AgAu3In (C2/c); DFT-PBEsol; volume 17.7 Å³ per atom
Mo2Se3Te (R3m); rVV10; volume 22.5 Å³ per atom
ZnSbP (P3m1); rSCAN; volume 20.0 Å³ per atom
rock-salt CoO (Fm-3m, #225), (110) biaxial strain, ε = +1.6%; DFT-PBEsol (remark: not the ground state); volume 9.0 Å³ per atom [experiment: unstrained CoO (Fm-3m): volume 9.68 Å³/atom (diffraction)]
Mo2W2SeTe7 (P3m1, #156), [1-100] axis strained uniaxially by -1%; r²SCAN+rVV10; volume 25.0 Å³ per atom
ZnAu2Ti (P4/mmm, #123); SevenNet-l3i5 (machine-learned potential); volume 16.7 Å³ per atom
Sc2KRbSb2O (I4mm, #107); BEEF-vdW; volume 28.1 Å³ per atom
Sc3Se2S2 (C2/m, #12), [010] axis strained uniaxially by +1%; DFT-PBEsol; volume 21.6 Å³ per atom
BiCu2SbS2Cl4 (Amm2, #38); PET-MAD-S 1.6+D3(BJ) (machine-learned potential); volume 21.2 Å³ per atom
TiFe3Bi3CaO12 (R3, #146); DFT-r2SCAN; volume 12.3 Å³ per atom
Sc2Ge2Te7 (C2/m, #12); DFT-r2SCAN; volume 35.1 Å³ per atom
Al6Ni5 (Immm, #71); r²SCAN+rVV10; volume 12.4 Å³ per atom
Sn2CaS3 (P-3m1, #164); DFT-PBEsol; volume 23.6 Å³ per atom
Zn2CdMgS4 (R3m, #160), (0001) biaxial strain, ε = +1.5%; DFT-r2SCAN; volume 22.1 Å³ per atom
C7H8S (P2_1, #4), (010) biaxial strain, ε = +3.6%; r²SCAN+D3(BJ); volume 10.5 Å³ per atom
AgCo4W3 (P3m1, #156); DFT-PBEsol; volume 13.4 Å³ per atom
Cd5ZrSc4 (P4/mmm, #123); DFT-PBEsol; volume 21.1 Å³ per atom
C5H5Cl3Ti (P21/m), at 1.5 GPa; HSE06+D3(BJ); volume 12.7 Å³ per atom [experiment: C5H5Cl3Ti (P21/m) at ambient pressure: volume 14.71 Å³/atom (296 K, diffraction)]
tetragonal CHN, under an applied pressure of 1.5 GPa; rVV10; volume 11.1 Å³ per atom
Ni2CuIn5 (Imm2); DFT-r2SCAN; volume 19.7 Å³ per atom
Ga2Ta3Zr (Fmm2, #42); DFT-r2SCAN; volume 17.5 Å³ per atom
Ni2AgIO6 (R3, #146); PET-OMat-S (machine-learned potential) (remark: not the ground state); volume 12.0 Å³ per atom
Ga2SeSTe (Cc, #9); DFT-PBEsol; volume 26.6 Å³ per atom
TlScK2F6 (R3, #146); PET-MAD-S 1.6+D3(BJ) (machine-learned potential); volume 17.8 Å³ per atom